Simulation summary

hybrid DFT (HSE06) predicts that Rh2PdIn2S2 (C2/m, no. 12) has a ΔH_f of -0.68 eV atom⁻¹.

DFT (r2SCAN) predicts that Mg5Zn3O8 (P4/mmm, no. 123) has a V/N of 9.5 Å³ per atom.

DFT (r2SCAN) predicts that B6O3N4 (P63/m) has a bulk modulus K of 99 GPa.

In the lab, Li2MgSnSe4 (orthorhombic diamond-like, Pmn21) shows a band gap of 2.62 eV (powder, 300 K, UV-vis-NIR diffuse reflectance). hybrid DFT (HSE06) predicts that Li2MgSnSe4 (P2/m) has a theoretical electronic band gap of 0.50 eV.

r2SCAN+U predicts that LiMg2NiO4 (C2/m, no. 12) has a ΔH_f of -2.28 eV atom⁻¹.

r2SCAN+rVV10 predicts that Tl3MgCdTa3O14 (R-3m, no. 166) has a ΔH_f of -2.18 eV atom⁻¹.

DFT (r2SCAN) gives Ac4Be3O9 (P21, no. 4) a ΔH_f of -3.33 eV atom⁻¹.

When Si3N4 (P63) is measured, the formation enthalpy is -828 kJ/mol (powder, 298.15 K, fluorine combustion calorimetry). DFT (r2SCAN) gives silicon nitride (Si3N4) (P2/m, no. 10) a ΔH_f of -1.17 eV atom⁻¹.

DFT (r2SCAN) predicts that the (0 0 1) Y3Bi2O surface (P4/nmm, no. 129) has a surface energy γ of 0.57 J/m².

DFT (r2SCAN) gives interstitial H in Ti5Nb3B8C4 (R-3m) (remark: in a cell of 60 atoms) an interstitial hydrogen binding energy of -1.21 eV and a ΔV_rel(H_i) of 2.1 Å³.

DFT (r2SCAN) gives a neutral vacancy on the nitrogen sublattice (V_N) in ScBe4C2N (R3m, no. 160) a vacancy-induced change in total magnetic moment of 0.00 Bohr magnetons.

DFT (r2SCAN) gives Hf3C2 (Fddd) a bulk modulus K of 180 GPa.

DFT (r2SCAN) gives the (2 0 1) MgNiPt4Zn4 surface (P-1, no. 2) (slab: large) a hydrogen adsorption energy calculated with the r²SCAN functional of -0.66 eV, a sulfur adsorption energy calculated with the r²SCAN functional of -1.84 eV and a r²SCAN adsorption energy difference ΔE_H* − ΔE_S* of 1.18 eV.

r2SCAN+rVV10 predicts that AgIn3Sb2Te2 (P-4m2, no. 115) has a total magnetic moment per atom of 0.00 μ_B/atom.

HSEsol predicts that Li2PbO2 (P-1, no. 2) has a theoretical E_g (direct) of 2.77 eV, a theoretical E_g (with SOC) of 2.72 eV, a mass per unit volume of 6.39 g/cm3 and a ΔE vs. competing phases of 48 meV atom⁻¹.

r2SCAN+rVV10 gives Rh5Bi8 (C2/m, no. 12) a V/N of 23.9 Å³ per atom.

DFT (r2SCAN) predicts that MgZnS2 (Pna21, no. 33) has a modulus of rigidity of 26 GPa and a Young modulus of 70 GPa.

DFT (r2SCAN) gives Sc2Ta2W3Re2 (I4/mmm, no. 139) a V/N of 17.6 Å³ per atom.

r2SCAN+rVV10, with faces that a learned potential relaxed and DFT didn't gives SrPtSb (P-6m2, no. 187) a nanoparticle formation energy ΔE_f at a size of 5 nm, using slab models relaxed only with a machine-learned interatomic potential of -0.862 eV atom⁻¹.

r2SCAN+U gives MoTeO6 (P-1, no. 2) a mass per unit volume of 5.50 g/cm3 and a ΔE vs. competing phases of 17 meV atom⁻¹.

DFT (r2SCAN) gives KNi10Ge5 (P4/m) a mass per unit volume of 7.57 g/cm3, a ΔE vs. competing phases of 115 meV atom⁻¹, a cohesion energy of 4.32 eV atom⁻¹ and a D(E_F) of 0.48 per eV per atom.

Experiment gives Pt0.1Ni0.9 (alloy, Fm-3m) a formation enthalpy of -2.72 kJ/mol (298 K, solid solution, from solid Pt and Ni). DFT (r2SCAN) predicts that Ni9Pt (Cmmm, no. 65) has a ΔH_f of -0.03 eV atom⁻¹.

DFT (r2SCAN) predicts that the (0 0 1) Ti5WO13 surface (P2/m, no. 10) (on: cation) has an E_ads (H2O, metal/metalloid ion site) of -0.66 eV, an E_ads (NH3, metal/metalloid ion site) of -0.91 eV and an adsorption energy difference (H2O minus NH3) at a metal or metalloid cation site of 0.25 eV.

DFT (r2SCAN) predicts that TaIr5Zn2 (I4/mmm, no. 139) has a modulus of rigidity of 144 GPa and a Young modulus of 367 GPa.